{"formula": "Ni3Pt", "sg": "No. 194", "xc": "BEEF-vdW", "atomic volume [Å3/atom]": 12.4}
{"formula": "double perovskite Ca2ScSbO6", "xc": "HISS+SOC", "computed band-gap energy [eV]": 6.86}
{"formula": "Ti2NbSn(110) surface", "sg": "No. 40", "case": "8.5 Å slab", "xc": "r²SCAN", "work function [eV]": 3.84}
{"formula": "Cr2Co", "sg": "No. 139", "case": "substitutional Rh impurity at the Co site, 1 in every 9 substituted", "xc": "HSE", "substitution energy E_sub [eV]": -0.59}
{"formula": "alpha-SrGeP2O8", "xc": "DFT-LDA", "computed largest eigenvalue gap in the neighborhood of the Fermi level [eV]": 4.480, "computed E_LUMO − E_HOMO [eV]": 4.480}
{"formula": "Sr2ScO3Cl(100) surface", "sg": "No. 129", "case": "4.1 Å slab", "xc": "HSE", "surface energy [J/m2]": 0.66}
{"formula": "W4MnCr7Ge2Si2", "sg": "No. 42", "xc": "HSEsol", "remark": "doubtful: it includes the strain energy of another functional's geometry", "alloy formation enthalpy from the P4/mmm parent compounds W2Mn4GeSi and W2Cr4GeSi [meV/atom]": -37.90}
{"formula": "NaLiZnO2(100) surface", "sg": "No. 12", "case": "21.1 Å slab", "xc": "SCAN+rVV10", "computed min. direct gap [eV]": 2.199}
{"formula": "Zr3Ir", "sg": "No. 223", "xc": "r²SCAN", "density of states within about 0.4 eV of the Fermi energy [states/eV per atom]": 1.149}
{"formula": "Al2Ti2GeO9", "sg": "No. 12", "case": "substitutional H impurity at the O site (site 3 of 7), 1 in every 18 substituted", "xc": "r²SCAN+D3(BJ)", "remark": "doubtful", "net μ_spin per cell [Bohr magnetons]": 0.500, "highest spin moment of any atom [Bohr magnetons]": 0.145}
{"formula": "SrZrO3", "sg": "Pnma", "case": "P substituting for O (site 2 of 2), 8.33% P", "xc": "DFT-LDA", "remark": "doubtful: the moment doesn't fit the electron count, so bands are partly filled on this k-mesh", "net μ_spin per cell [Bohr magnetons]": 0.873, "highest spin moment of any atom [Bohr magnetons]": 0.273}
{"formula": "bismuth sulfobromide (BiSBr)", "sg": "No. 11", "case": "two-dimensional structure, 2 layers thick", "xc": "HSE06+D3", "computed band-gap energy [eV]": 2.28, "observed": "bulk BiSBr (Pnma): band gap = 1.95 eV (experimental value quoted from Springer Materials)"}